Calculated properties

cubic SnTi₃ (Pm3̄m, No. 221), +1.6% (001) biaxial strain | DFT-PBEsol (remark: without LO-TO splitting) | highest optical phonon frequency at Γ: 264 cm-1
tetragonal CaF₄Tl₂ (I4/mmm, No. 139) | DFT-r2SCAN (remark: without LO-TO splitting) | highest optical phonon frequency at Γ: 438 cm-1
rhombohedral ordered Mg₀.₄Cd₀.₆S (R3̄m, No. 166), -2% (101̄0) biaxial strain | DFT-PBEsol (remark: without LO-TO splitting) | highest optical phonon frequency at Γ: 365 cm-1
Nb4B2SnSe (P-6m2) | MACE-MPA-0 (machine-learned potential) (remark: without LO-TO splitting) | highest optical phonon frequency at Γ: 443 cm-1
tetragonal Cu₃Ga₃Se₈Si (P4̄, No. 81) | DFT-r2SCAN (remark: without LO-TO splitting) | highest optical phonon frequency at Γ: 416 cm-1
tetragonal Al₂CaTe₄ (I422, No. 97) | BEEF-vdW (remark: without LO-TO splitting) | highest optical phonon frequency at Γ: 335 cm-1
hexagonal ordered K₂NaP₀.₅As₀.₅ (P6̄m2, No. 187), keeping the K₄Na₂PSb lattice | DFT-HSE06 (remark: without LO-TO splitting) | highest optical phonon frequency at Γ: 157 cm-1
wurtzite BAs (P63mc), -0.5% biaxial strain in the (10-10) plane | DFT-PBEsol (remark: without LO-TO splitting) | highest optical phonon frequency at Γ: 711 cm-1; vs expt.: unstrained BAs (zinc blende, F-43m): highest zone-centre phonon = 697.7 cm⁻¹ (single crystal, Raman spectroscopy)
trigonal BrCs₃F₂ (P3̄m1, No. 164), -4.5% biaxial strain parallel to (101̄0), zero out-of-plane strain | DFT-r2SCAN (remark: without LO-TO splitting) | highest optical phonon frequency at Γ: 220 cm-1
Ta2V4CN2 (C2) | DFT-PBEsol (remark: without LO-TO splitting) | highest optical phonon frequency at Γ: 754 cm-1
monoclinic Ag₅Ge (C2/m, No. 12) | DFT-HSE06 (remark: without LO-TO splitting) | highest optical phonon frequency at Γ: 155 cm-1
orthorhombic HfSc₂Se₄ (Cmmm, No. 65) | DFT-PBEsol (remark: without LO-TO splitting) | highest optical phonon frequency at Γ: 274 cm-1